{"formula": "TiO2", "sg": "P3221", "xc": "GGA-PBEsol", "average volume per atom [Å³ per atom]": 19.7, "measured": "TiO2 (P42/mnm): volume = 10.41 Å³/atom (diffraction)"}
{"formula": "Ge2BiSbTe5", "sg": "Cm, no. 8", "case": "-2.25% (001) biaxial strain", "xc": "r²SCAN", "unit-cell edge length a [angstrom]": 13.37, "b lattice parameter [angstrom]": 5.991, "c lattice constant [angstrom]": 9.560, "density ρ [g/cm^3]": 6.475, "average nearest-neighbor distance [angstrom]": 2.802, "shortest Ge–neighbor distance in the first coordination shell [angstrom]": 2.720}
{"formula": "Ca3AsSb", "sg": "Pmm2", "xc": "LAK", "K_0 [GPa]": 31}
{"formula": "SRO327", "sg": "I4/mmm, no. 139", "xc": "optB88-vdW", "N(E) within ~0.4 eV of E_F [states/eV per atom]": 0.434, "spin polarization near the Fermi level [%]": -23.57, "highest spin magnetic moment among all atomic sites [μ_B]": 1.315}
{"formula": "AsSbO4", "sg": "Pnna", "xc": "GGA-PBE", "density ρ [g/cm^3]": 5.475, "average nearest-neighbor distance [angstrom]": 1.915, "unit-cell edge length a [angstrom]": 5.468, "b lattice parameter [angstrom]": 11.83, "c lattice constant [angstrom]": 4.889, "average distance from the Sb site to its 2 nearest neighbors [angstrom]": 1.967}
{"formula": "Co2ScRbF10", "sg": "Pmma, no. 51", "xc": "PBE+U", "highest spin magnetic moment among all atomic sites [μ_B]": 3.210}
{"formula": "cuprite-type argentous oxide", "xc": "PET-OMat-S (machine-learned potential)", "frequency of the lowest Γ-point optical mode (negative values denote imaginary frequencies) [cm-1]": 29.78}
{"formula": "MgPbZr2S6", "sg": "Pmm2", "xc": "GGA-PBEsol", "remark": "doubtful", "effective mass of electrons [mₑ]": 0.72}
{"formula": "VTiCa2O6", "sg": "P4/mmm, no. 123", "xc": "PET-OMat-S (machine-learned potential)", "frequency of the lowest Γ-point optical mode (negative values denote imaginary frequencies) [cm-1]": -96.28}
{"formula": "K2Na3Cl5", "sg": "I4/mmm", "xc": "HSE", "calculated minimum direct energy gap [eV]": 6.314}
{"formula": "ZrCl4", "sg": "P2/c", "case": "at 3 GPa", "xc": "LDA", "calculated VBM–CBM gap [eV]": 3.09}
{"formula": "Cr2HfN3", "sg": "I4/mmm, no. 139", "case": "in the unit cell of HfTi2N3", "xc": "r²SCAN", "net magnetic moment μ [μ_B/atom]": 0.96}
{"formula": "Ni3CoGeSi3", "sg": "Pm, no. 6", "case": "+3% (010) biaxial strain", "xc": "MACE-MPA-0 (machine-learned potential)", "average volume per atom [Å³ per atom]": 12.5}
{"formula": "Sn2LaNaO6", "sg": "I-42m, no. 121", "case": "-2% (110) biaxial strain", "xc": "GGA-PBEsol", "average volume per atom [Å³ per atom]": 12.6}
{"formula": "PbGe7", "sg": "P3m1, no. 156", "case": "uniaxially strained by +1.2% along [1-100]", "xc": "GFN1-xTB (tight binding)", "average volume per atom [Å³ per atom]": 26.3}
{"formula": "In6P2NAs3", "sg": "P31m, no. 157", "xc": "MACE-MPA-0 (machine-learned potential)", "K_0 [GPa]": 62}